We ran GW (G0W0@r2SCAN) on ZrSe2 in Fd-3m and found that its calculated band-gap energy is 0.73 eV. In the lab, ZrSe2 (P-3m1) shows a band gap of 1.18 eV.

When a Sn_Ge center in La2Ir4GeAs3 in P-4m2 (1 out of 4) is calculated with HISS, the mean density of states in a window of roughly ±0.4 eV centred on E_F is 0.326 states/eV per atom.

When a neutral Te interstitial in Sc4P3Te in P63/mmc (48-atom cell, from the pure elements) is calculated with LDA (remark: doubtful: it includes the strain energy of another functional's geometry), the formation enthalpy is 3.23 eV.

When Be substituting for Au in L12 AuCu3 in Pm-3m (1 in 8) is calculated with r2SCAN, the unit cell dimension a is 3.712 Å, the average distance from the dopant site to its 12 nearest neighbors is 2.534 Å and the ΔV/V (per-atom volumes) is -1.933 %.

We ran r2SCAN on Fe2CoNi5 in Cmmm and found that its ρ_calc is 8.875 g/cm3, its average nearest-neighbor distance ⟨d_NN⟩ is 2.467 Å, its unit cell dimension a is 6.986 Å, its b-axis length is 7.103 Å, its c lattice constant is 3.500 Å and its average nearest-neighbor distance around Co (CN = 12) is 2.484 Å.

When a Si_Ge center in PdGeSe3 in C2/m (1 out of 6) is calculated with HSE06 (remark: doubtful: it includes the strain energy of another functional's geometry), the substitution energy is -0.56 eV.

When a neutral Bi_I center in PrBi2O4I in P4/mmm (32-atom host supercell) is calculated with PBEsol+SOC, the mean density of states in a window of roughly ±0.4 eV centred on E_F is 0.795 states/eV per atom, the total magnetization of the cell is 6.334 μB, the highest spin moment of any atom is 1.593 μB and the maximum absolute local orbital moment is 1.393 μB.

We ran r2SCAN+D3(BJ) on a neutral Vac_Hf center (site 1 of 2) in Hf3PtSe8 in C2/m (supercell size: 36 atoms, reference: pure elements) and found that its formation enthalpy is 7.04 eV.

When Hf3Ti3C2N4 in P3m1 is calculated with HSE06, the mean density of states in a window of roughly ±0.4 eV centred on E_F is 0.259 states/eV per atom.

We ran HSE06 on AgCu2BiF8 in I422 and found that its calculated energy separation between the highest filled and lowest empty states is 3.662 eV and its highest spin moment of any atom is 0.823 μB.

When a neutral Vac_Cd center (site 1 of 2) in Cd2Zn5Te7 in R3m (supercell size: 42 atoms, reference: pure elements) is calculated with PET-MAD-S 1.6 (machine-learned potential), the formation enthalpy is 2.22 eV.

When a neutral Y vacancy in Y6In2O in Fm-3m (36-atom cell) is calculated with HSE06, the mean density of states in a window of roughly ±0.4 eV centred on E_F is 0.758 states/eV per atom.